DFT results

orthorhombic perovskite thulium orthoferrite
functional: HSE06+D3
energy of formation: -2.88 eV per atom

tetragonal BiOI (P4/nmm)
functional: revPBE
remark: it relaxed far from the starting structure
energy of formation: -0.86 eV per atom

Al20LaTi2 (Fd-3m, no. 227)
functional: PBE0
energy of formation: -0.30 eV per atom

CdCs2Se8Sn3 (P212121, no. 19)
functional: B3LYP
remark: it relaxed far from the starting structure
energy of formation: -0.78 eV per atom

1T-SnSe2 (P-3m1)
functional: DFT (LDA)
energy of formation: -0.33 eV per atom
experiment: formation enthalpy -125 kJ/mol (298 K)

uranium disilicide (I41/amd, no. 141)
functional: rVV10
energy of formation: -0.32 eV per atom
experiment: formation enthalpy -131 kJ/mol (direct-reaction calorimetry)

Ba2ClCsS4Sn (P21/c, no. 14)
functional: DFT-HSE06
energy of formation: -1.71 eV per atom

CuIn3K2Se6 (C2/c, no. 15)
functional: r²SCANh
energy of formation: -0.97 eV per atom

tetragonal thallium indium selenide
functional: optB88-vdW
energy of formation: -0.54 eV per atom

CdCsInTe3 (C2/c, no. 15)
functional: BLYP
energy of formation: -0.74 eV per atom

CdI2-type cobalt diiodide
functional: r²SCAN+D3
remark: D3 may have made this false
energy of formation: -0.25 eV per atom
experiment: formation enthalpy -0.306 eV/atom (298 K)

alpha-aluminium hydride
functional: PET-OMat (a learned potential that was trained on PBE), at its own relaxed structure and not DFT's
energy of formation: 0.00 eV per atom
experiment: formation enthalpy -11 kJ/mol (298 K, polymeric solid)

β-uranyl oxide (P21, no. 4)
functional: BEEF-vdW, with its ensemble's spread
energy of formation: -2.98 eV per atom
experiment: formation enthalpy -1220 kJ/mol, or -3.161 eV/atom (β)

LuNi (Pnma)
functional: r²SCAN0
energy of formation: -0.32 eV per atom
experiment: formation enthalpy -94.59 kJ/mol (powder, high-temperature direct synthesis calorimetry)

In4P6S18 (P21/c, no. 14)
functional: PBE0
energy of formation: -0.45 eV per atom

BLi2Pt3 (P4332, no. 212)
functional: DFT-HSE06
energy of formation: -0.64 eV per atom

antimonselite (antimony(III) selenide)
functional: rev-vdW-DF2
energy of formation: -0.25 eV per atom
experiment: formation enthalpy -128.7 kJ/mol (298.15 K)

alpha-trisodium hexafluoroaluminate
functional: DFT-r2SCAN
energy of formation: -3.42 eV per atom
experiment: formation enthalpy -3318 kJ/mol (cryolite, 298 K)

chromium carbonyl (Pnma, no. 62)
functional: PBE+D3
remark: D3 may have made this false
energy of formation: -0.76 eV per atom

rock-salt thorium nitride (Fm-3m, no. 225)
functional: revTPSS
energy of formation: -1.65 eV per atom
experiment: formation enthalpy -391.2 kJ/mol (298.15 K, National Bureau of Standards selected value)

IrSb3 (Im-3)
functional: r²SCAN+D4
energy of formation: -0.40 eV per atom
experiment: formation enthalpy -182 kJ/mol (powder, high-temperature direct synthesis calorimetry)

LuFe2O4 (R-3m)
functional: HSEsol
energy of formation: -2.41 eV per atom

orthorhombic tin(II) selenide (Pnma, no. 62)
functional: PBE+D3
energy of formation: -0.46 eV per atom
experiment: formation enthalpy -88.6 kJ/mol

LaNi (Cmcm)
functional: r²SCAN+D3
energy of formation: -0.25 eV per atom
experiment: formation enthalpy -49.6 kJ/mol (CrB type)